compound  symmetry  system  method  remark  calculated E_g [eV]  observed
AgCd2GaS4  Pmn21  -  HSE06  -  2.25  band gap = 2.28 eV (single crystal, 297 K, optical absorption edge)
Pb4SSe2Te  P2/m  -  HSE06  -  0.59  -
BiBr3  P21/c  -0.5% uniaxial strain along [010]  PBE0@PBE  -  4.13  -
ZrIr6Al  P4/mmm  +2% uniaxial strain along [001]  BLYP  -  0.00  -
CuMoFe2Pt4  P4/mmm  +1.5% biaxial strain in the (001) plane  PBEsol+SOC  -  0.00  -
hexagonal LiO  P63/mmc  -  ωB97X  -  10.08  optical gap = 3.0 eV (powder, 295 K, UV/Vis diffuse reflectance)
Lu4NO3  Pm-3m  on the lattice of Sc4NO3  r2SCAN+rVV10  -  0.00  -
Gd4PtHg2Ga  Pmmm  -0.75% uniaxial strain along [010]  HISS  -  0.00  -
MnN2Se2  P-3m1  -  r2SCAN+rVV10  -  0.00  -
CrPt5  P4/mmm  +0.5% biaxial strain in the (001) plane  PBEsol+DMFT  -  0.00  -
C4Cl3CoO4Ge  R3  at 2 GPa  r2SCAN+rVV10  -  3.27  -
C7H7IN2O  P-1  at 2 GPa  r2SCAN-L  -  3.60  -
Ge2Al2S5  P-3m1  on the lattice of Ge2Ga2S5  HSE03  doubtful: so small a gap may close between the k-points  0.05  -
K2LiGaF6  Fm-3m  at 10 GPa  revPBE0  -  10.55  -
WSbS5  C2/c  -  AM05  -  0.00  -
C10H22Cl4Se2Sn  C2/c  at 1 GPa  r2SCAN+rVV10  -  3.28  -
In4Sn4Bi3Sb  P-43m  at 2 GPa  HSE06  -  0.00  -
In4AlP3Sb2  Imm2  at 8 GPa  HSE06  -  1.13  -
Hg5ZnSe3Te3  P3m1  -  r2SCAN  -  0.00  -
TiSe2  P63mc  -2% biaxial strain in the (0001) plane  HSE06+D3(BJ)  -  0.00  unstrained TiSe2 (1T, normal (undistorted) phase, P-3m1): band gap = 0.08 eV (single crystal, ARPES)
Rb2KCu3P2  R-3m  -  HSE12  -  2.37  -
Na2BeSnP2  P3m1  -  WC  -  0.82  -
Cd5BeSe4Te2  P3m1  -  TPSSh  -  0.93  -
Ti3Pd2Ni2P4  Pm  on the lattice of Zr3Pd2Ni2P4  HSE06  -  0.00  -
Fe3Co2Ni  C2/m  at 9 GPa  HSE06  -  0.00  -
NiAs-type ScTe  P63/mmc  +1.5% shear strain between [1-100] and [11-20]  r2SCAN  -  0.00  -
Sc4GaC2Bi  P-6m2  on the lattice of Sc4GaC2Sb  r2SCAN+rVV10  -  0.00  -
PbO  P6_3mc  -  ωB97X  -  6.42  PbO (tetragonal, P4/nmm): band gap = 1.9 eV (indirect)
Ti3Te2Se  C2/m  -  BEEF-vdW  -  0.00  -
PbTi2SnO6  Fm-3m  at 8 GPa  PBEsol  -  1.14  -
Co6GaAl5  Cmmm  +1% biaxial strain in the (001) plane  HISS  -  0.00  -
Ir2RhAl4  R-3m  -  N12  -  0.00  -